| Formula | Space group | System | Functional | Remark | Result | measured |
|---|---|---|---|---|---|---|
| ordered Cs₃Cd₀.₅Zn₀.₅Br₅ | I4̄2m | - | PBE | doubtful | directionally averaged hole effective mass (harmonic mean) 2.756 mₑ | - |
| ordered MgGe₀.₅Si₀.₅O₃ | Cc | -2.4% biaxial strain in the (010) plane | PBEsol | - | d_max from Mg to its first coordination shell 2.311 Å; out-of-plane strain ε⊥ for the (010) orientation 2.124 % | - |
| AuInO₂ | P6₃/mmc | - | PBEsol | - | density ρ 9.731 g/cm3; mean NN distance 2.072 Å; a 3.314 Å; cell parameter along the c axis 12.34 Å; mean bond length between the Au site and its 2 nearest neighbours 2.035 Å | - |
| Cd₇S₅Se₂ | R3m | +2% uniaxial strain along [1-100], other dimensions held | Stillinger-Weber (force field) | - | energy relative to the unstrained structure 3.521 meV per atom; uniaxial stress (+ tensile, − compressive) 2.190 GPa | - |
| ordered Cs₀.₅K₀.₅PbBr₃ | P4/mmm | - | PET-OMAD-S (machine-learned potential) | without LO-TO splitting | highest optical phonon frequency at Γ 160 cm⁻¹ | - |
| 3R-MoS2 | R3m | -0.5% biaxial strain in the (0001) plane | non-SCC DFTB+LJ (tight binding) | - | calculated band-gap energy 1.9 eV | - |
| layered hexagonal aluminum nitride | - | started as P63/mmc | SCAN | - | E − EWZ 109.2 meV per atom | - |
| silver chromium disulfide (AgCrS₂) | R3m | - | r2SCAN+rVV10 | - | largest single-site spin moment (m_max) 3.039 μ_B | ordered moment 2.66 μB (for Cr, 1.5 K, neutron powder diffraction) |